Simulation summary

compound  space group  system  measured  functional  remark  result
Si3C4  Imm2, orthorhombic  point defect Ga_{Si} (site 6 of 6), 16.7% Ga-doped  -  GFN1-xTB (tight binding)  -  density of electronic states g(E) within roughly 0.4 eV on either side of the Fermi level 0.111 states/eV per atom
AuAgSb(110) surface  F-43m, cubic  18.2 Å thick film  -  PET-MAD-S 1.6 (machine-learned potential)  -  γ_surf 0.5 J m-2
Ba2AgCu  R3m  neutral Ba vacancy (site 1 of 2), 28-atom cell, from the pure elements  -  PET-OMAD-S (machine-learned potential)  -  energy of formation 1.3 eV
BaV2O6  C222, orthorhombic  -  a = 8.48, b = 12.61, c = 7.92 Å (synchrotron powder X-ray diffraction, on the paper's own axes)  GGA-PBEsol  -  cell parameter a 8.423 Å; lattice constant b 12.62 Å; lattice parameter c 7.882 Å
MnAg3Se4(100) surface  I-42m, tetragonal  5.8 Å thick film  -  r²SCAN  -  density of electronic states g(E) within roughly 0.2 eV on either side of the Fermi level 0.363 states/eV per atom; near-E_F spin polarization 91.16 %; largest local magnetic moment (spin contribution) 3.159 μB
Ti2Ni3Cu3  R32  (10-10) surface, 9.8 Å film  -  HSE  -  density of electronic states g(E) within roughly 0.2 eV on either side of the Fermi level 0.394 states/eV per atom
KInF3  R-3, rhombohedral  -  -  GGA-PBEsol  -  bulk modulus B 34 GPa
LaRuFeSi2  I-4m2, tetragonal  point defect Zr_{La}, 1/5 substitution  -  WC  -  density of electronic states g(E) within roughly 0.4 eV on either side of the Fermi level 0.691 states/eV per atom
orthorhombic LaTaO4  -  point defect Sc_{Ta}, 1/4 substitution  -  r²SCAN  -  energy of substitution 4.1 eV
AuSb(110) surface  Fm-3m, cubic  8.0 Å thick film  -  HSE  doubtful  density of electronic states g(E) within roughly 0.2 eV on either side of the Fermi level 0.410 states/eV per atom
VMoF6  R-3  (10-10) surface, 4.5 Å film  -  GGA-PBEsol  -  ionisation energy 5.5 eV
ZrTaSn2S8  P2/m, monoclinic  -  -  optB88-vdW  -  density of electronic states g(E) within roughly 0.4 eV on either side of the Fermi level 0.253 states/eV per atom
Ta3Ru4Al(110) surface  P4/mmm, tetragonal  10.8 Å thick film  -  r²SCAN  -  γ_surf 2.4 J m-2
TiSnPtSe6  P312, trigonal  -  -  r2SCAN+rVV10  -  enthalpy of formation -0.7 eV atom⁻¹
GaAl7P8  P-42m, tetragonal  neutral point defect V_{Al} (site 3 of 4), cell size N_atoms = 64  -  r2SCAN+D4  -  theoretical maximum gap around the Fermi energy 1.166 eV; theoretical HOMO-LUMO energy gap ΔE_HL 0.489 eV
Zr2Rh3Si  R-3m, rhombohedral  neutral point defect Rh_{Si}, 24-atom cell, chemical potentials of the pure elements  -  r²SCAN  -  energy of formation 1.8 eV